DFT results

[DFT (r2SCAN)] LaLu2TaO7 (Cmcm), +1.5% biaxial strain in the (001) plane: maximum distance from Ta to its first-shell neighbors = 1.996 Å, ε⊥ (normal to the (001) plane) = -0.966 %
[DFT (LDA)] trigonal GeSc₄Se₇ (P3̄m1, #164), +2.25% uniaxial strain parallel to [112̄0]: mean atomic volume = 22.5 Å3/atom
[DFT (PBEsol)] ZnSe (P63/mmc): mean atomic volume = 18.5 Å3/atom [expt.: ZnSe (F-43m): volume 22.55 Å³/atom (diffraction)]
[GW (G₀W₀@PBEsol)] brannerite cadmium metavanadate: theoretical lowest direct band-gap energy E_dir = 3.832 eV
[hybrid DFT (HSE06)] orthorhombic SnAu₃Cu₂ (Cmmm, #65): N(E) within ~0.2 eV of EF = 0.252 states/eV per atom
[hybrid DFT (HSE06)] tetragonal Al₄GaAs₂Sb₃ (I4̄m2, #119): mean atomic volume = 26.6 Å3/atom
[DFT (r2SCAN)] Sr3Cu2Zn2As4 (P-3m1): a-axis lattice constant = 4.240 Å, c-axis length = 15.83 Å, crystal density = 5.529 g/cm3, average nearest-neighbor distance = 2.684 Å, smallest first-neighbour distance of zinc = 2.549 Å, maximum distance from Zn to its first-shell neighbors = 2.589 Å
[r2SCAN-L] rhombohedral SbGa₄PAs₄ (R3m, #160): N(E) within ~0.2 eV of EF = 0.331 states/eV per atom
[vdW-DF-cx] orthorhombic PtCoFe (Pnma, #62) (remark: doubtful: it includes the strain energy of another functional's geometry): formation energy = -0.06 eV/atom
[DSH] trigonal AlInSb₂ (P3m1, #156): theoretical electronic band gap = 0.99 eV
[DFT (PBEsol)] tetragonal Co₂NiTi (P4/mmm, #123) (remark: doubtful): spin polarization near the Fermi level = -51.83 %
[DD-r2SCANH] orthorhombic ZnBeGe₂N₄ (Ama2, #40): theoretical electronic band gap = 3.46 eV
[BEEF-vdW] hexagonal Co₅Pt (P6̄2m, #189) (remark: doubtful): spin-orbit-induced magnetic anisotropy energy (positive for an easy axis) = 0.044 meV atom⁻¹, Ku = 0.634 MJ/m³
[PET-MAD-S 1.6 (machine-learned potential)] rhombohedral Ga₃In₂P₂Sb₃ (R3m, #160): lowest q = 0 optical phonon frequency ν_opt (minus sign if imaginary) = 29.62 cm-1
[DFT (r2SCAN)] antifluorite magnesium germanide: formation energy = -0.35 eV/atom [expt.: formation enthalpy -115.2 kJ/mol (cubic, 298 K)]
[DFT (PBEsol)] full-Heusler ZrCo2Ga (Fm-3m): crystal density = 8.695 g/cm3, average nearest-neighbor distance = 2.586 Å, a-axis lattice constant = 5.972 Å, mean bond length between the Co site and its 8 nearest neighbours = 2.586 Å